Calculated properties

CrSBr [Pmmn], ferromagnetic | LDA+U | net magnetic moment μ: 1.00 μ_B/atom [experiment: CrSBr (orthorhombic layered van der Waals, Pmmn): saturation moment per atom 0.9167 μB (single crystal, in a saturating field, magnetization)]
Cr2F5 [C2/c], -2.25% uniaxial deformation along [010], cell otherwise fixed | revPBE | net magnetic moment μ: 1.00 μ_B/atom
CoGe [P-3m1] | rVV10 | net magnetic moment μ: 0.68 μ_B/atom
CuCrSnS4 [Imma], shear strain of +1.5% between the [100] and [001] directions | PBEsol | net magnetic moment μ: 0.00 μ_B/atom
RbCo2F6 [Imma] | PBE+U | net magnetic moment μ: 0.11 μ_B/atom
Ni8Pb2Sb [P4/mmm] | PBE | net magnetic moment μ: 0.00 μ_B/atom
Ca3Mn2O7 [Cmcm], under biaxial strain of -2.4% in the (001) plane | PBEsol | net magnetic moment μ: 0.50 μ_B/atom
Co3Cu3Ni2 [Pmm2] | PBEsol | net magnetic moment μ: 0.71 μ_B/atom
Hf3Mo2CrN6 [P3m1] | PBE (remark: not the ground state) | net magnetic moment μ: 0.17 μ_B/atom
VNb2TaO8 [Pm], shear strain of +6.75% between the [010] and [100] directions | WC | net magnetic moment μ: 0.20 μ_B/atom
Pb2RuSnO6 [P4/mmm] | rSCAN | net magnetic moment μ: 0.20 μ_B/atom
Li2NiCl4 [Cmmm] | r²SCAN+rVV10 | net magnetic moment μ: 0.29 μ_B/atom
NaBa3VO6 [R-3c] | PBE+U | net magnetic moment μ: 0.00 μ_B/atom
Co3Pt2Cu3 [P4mm] | LDA | net magnetic moment μ: 0.69 μ_B/atom
MnS [P63/mmc], at 7.5 GPa | r2SCAN | net magnetic moment μ: 0.00 μ_B/atom
CoNi7Al8 [Pmmm], +0.5% biaxial strain in the (001) plane | PBE | net magnetic moment μ: 0.04 μ_B/atom
AgCuCoSn [F-43m], at a pressure of 10 GPa | LDA (VWN) (remark: doubtful) | net magnetic moment μ: 0.06 μ_B/atom
FeNiSSe [Pmm2], +2% (001) biaxial strain, out-of-plane dimension fixed | rev-vdW-DF2 | net magnetic moment μ: 0.00 μ_B/atom
Re2S3Se [P3m1], same cell size and shape as W2S3Se | PBE | net magnetic moment μ: 0.05 μ_B/atom
Mg3MnSi2O8 [P21/c] | r2SCAN | net magnetic moment μ: 0.36 μ_B/atom
FeCoB2 [Amm2] | WC | net magnetic moment μ: 0.20 μ_B/atom
L12 Ni3Si, same cell size and shape as Ni3Ge | PBEsol | net magnetic moment μ: 0.00 μ_B/atom
Mo2RhPtAl4 [R-3m], at a pressure of 12 GPa | PBEsol (remark: doubtful) | net magnetic moment μ: 0.01 μ_B/atom
ZrVCo6 [P63/mmc] | PBE | net magnetic moment μ: 0.57 μ_B/atom
VRu2NiSi4 [Pm], same cell size and shape as HfRu2NiSi4 | PBEsol | net magnetic moment μ: 0.13 μ_B/atom
Mn3Fe3Sn2N2 [P-4m2] | TPSS (remark: doubtful) | net magnetic moment μ: 0.22 μ_B/atom
MnAg3 [Cmmm] | PW91 (remark: not the ground state) | net magnetic moment μ: 1.01 μ_B/atom
Mn2NbMoO8 [Pm] | PBE (remark: doubtful) | net magnetic moment μ: 0.63 μ_B/atom
CrNbF6 [I4/mmm] | PBE+U | net magnetic moment μ: 0.38 μ_B/atom
CsTiSSe [Pmm2] | PBEsol | net magnetic moment μ: 0.23 μ_B/atom
IrCo12Ga2Sn [P4/mmm] | PBE | net magnetic moment μ: 0.97 μ_B/atom
CrTaNb2N4 [R-3m], same cell size and shape as TiTaNb2N4 | PBEsol (remark: doubtful) | net magnetic moment μ: 0.29 μ_B/atom